Calculated properties

| Formula | Space group | experimental value | Method | Volume [Å3/atom] |
|---|---|---|---|---|
| CrSCl | No. 59 | - | DFT (PBE) | 24 |
| LuY2O4Br | No. 63 | - | hybrid DFT (HSE06) | 17 |
| KSr2I4Br | No. 140 | - | r²SCAN+rVV10 | 37 |
| Yb2ZrS4 | No. 12 | - | DFT (r2SCAN) | 23 |
| K2NaScCl6 | No. 225 | - | r²SCAN+rVV10 | 27 |
| UPS | P4/nmm | volume = 19.34 Å³/atom (diffraction) | DFT (PBE) | 19 |
| ordered Ta0.25Nb0.75 | No. 225 | - | DFT (PBE) | 18 |
| zinc blende CuBr | - | volume = 23.03 Å³/atom (diffraction) | r²SCAN+D3 | 22 |
| Sc2InCl2F5 | I4/mmm | - | r²SCAN+rVV10 | 19 |
| MnF3 | No. 15 | volume = 12.55 Å³/atom (diffraction) | r²SCAN+U | 13 |
| LaRhAs | No. 194 | LaRhAs (I41md): volume = 21.84 Å³/atom (diffraction) | DFT (PBE) | 22 |
| CaTaB4 | P6/mmm | - | DFT (PBE) | 10 |